Computed values

r2SCAN gives MgAc$_{2}$SiO$_{6}$ in Cmc2$_{1}$, orthorhombic a net magnetization of 0.00 μ_B/atom.
PBE0 with 34% exact exchange predicts that Mg$_{3}$As$_{2}$Cl$_{12}$ in P3, trigonal (share: 34) has a PBE0 bandgap (34% HF exchange) of 6.54 eV.
r²SCAN+D4 predicts that NbBr4 in Fdd2 has a theoretical band gap E$_{g}$ of 0.44 eV.
r2SCAN predicts that RhFeCaAs$_{2}$ in I$\bar{4}$m2, tetragonal has a volume of 18.0 Å³ per atom.
r2SCAN gives Mn2TeO6 in P312 a theoretical density of 5.55 g/cm3, a decomposition energy (negative if stable) of 57 meV/atom and a cohesion energy of 4.51 eV per atom. In the lab, Mn2TeO6 (trirutile, P42/mnm) shows a density of 5.72 g/cm³ (powder, X-ray density).
r²SCAN+U predicts that CoGeO$_{4}$H$_{2}$ in Fdd2, orthorhombic has a theoretical density of 5.20 g/cm3 and a decomposition energy (negative if stable) of 20 meV/atom.
r²SCAN+U gives U$_{5}$O$_{13}$ in Pbcm, orthorhombic a largest atom-resolved magnetic moment of 0.90 μB, a μ_0M_s of 0.00 T and an energy of the lowest non-ferromagnetic order relative to the ferromagnetic state of -8 meV per magnetic atom.
r²SCAN+rVV10 gives Al$_{2}$BeS$_{4}$ in I$\bar{4}$, tetragonal a net magnetization of 0.00 μ_B/atom.
r²SCAN+U gives RbMnCl4 in P21/c a theoretical density of 2.71 g/cm3 and a decomposition energy (negative if stable) of 38 meV/atom.
PBE predicts that LiCs$_{2}$SbS$_{4}$ in C2, monoclinic has a volume of 34.7 Å³ per atom.
r2SCAN gives RhLa$_{5}$Te$_{4}$ in R$\bar{3}$m, rhombohedral a volume of 33.2 Å³ per atom.
r2SCAN predicts that O1-CoO2 in P-3m1 has a largest atom-resolved magnetic moment of 0.87 μB and a μ_0M_s of 0.00 T.
r2SCAN gives ReOs$_{2}$O$_{6}$ in P2$_{1}$/c, monoclinic a volume of 10.8 Å³ per atom.
r²SCAN+D4 predicts that Nb$_{3}$Br$_{8}$ in P3m1, trigonal has a net magnetization of 0.00 μ_B/atom.
HSE06 predicts that CoAgCl$_{3}$ in R32, rhombohedral has a theoretical minimum direct band gap of 3.12 eV.
r2SCAN gives CuMnLaSi$_{2}$ in I$\bar{4}$m2, tetragonal a theoretical band gap E$_{g}$ of 0.00 eV.
r2SCAN predicts that NaOCN in R3m, rhombohedral has a volume of 13.9 Å³ per atom. Experimentally, it has a volume of 13.93 Å³/atom (diffraction).
HSE06 gives TaLiOCl$_{4}$ in C2/m, monoclinic a theoretical minimum direct band gap of 3.87 eV.
r2SCAN predicts that Be$_{2}$Os$_{2}$Si in I4/mmm, tetragonal has a theoretical density of 12.41 g/cm3, a decomposition energy (negative if stable) of 336 meV/atom, a cohesion energy of 5.78 eV per atom and a density of states at the Fermi energy of 0.86 per eV per atom.
r²SCANh predicts that Mo$_{2}$BiNaO$_{8}$ in I$\bar{4}$, tetragonal has a theoretical band gap E$_{g}$ of 3.61 eV.
LAK gives orthorhombic Ca$_{2}$Si a volume of 27.4 Å³ per atom.
PBEsol gives LiGeIrO$_{4}$ in Imma, orthorhombic a theoretical density of 7.41 g/cm3.
r2SCAN predicts that Zn$_{4}$Cu$_{5}$Ni$_{2}$Sc$_{3}$ in R$\bar{3}$m, rhombohedral has a volume of 13.9 Å³ per atom.
HSE06 predicts that Si$_{2}$ON$_{2}$ in R3, rhombohedral has a theoretical minimum direct band gap of 6.48 eV.
r2SCAN gives Ru$_{2}$Sc in Fd$\bar{3}$m, cubic a ΔH$_{f}$ of -0.36 eV per atom.
HSE06+D3 predicts that LuBr3 in R-3 has a ΔH$_{f}$ of -2.03 eV per atom.
r²SCAN+rVV10 predicts that RhCaP in P6$_{3}$/mmc, hexagonal has a ΔH$_{f}$ of -1.06 eV per atom.
PBE gives Rb4KAu5 in I4/m a volume of 44.2 Å³ per atom.
r2SCAN gives Ir5Zn6 in R-3m a volume of 13.9 Å³ per atom.
PBE gives RuPu$_{3}$ in Pnma, orthorhombic a theoretical density of 13.89 g/cm3, a decomposition energy (negative if stable) of 91 meV/atom, a cohesion energy of 4.20 eV per atom and a density of states at the Fermi energy of 4.43 per eV per atom.
r2SCAN predicts that LiPdPtAs in P4/nmm has a net magnetization of 0.00 μ_B/atom.
r²SCANh predicts that HfBiO3Br in P4/nmm has a volume of 16.1 Å³ per atom.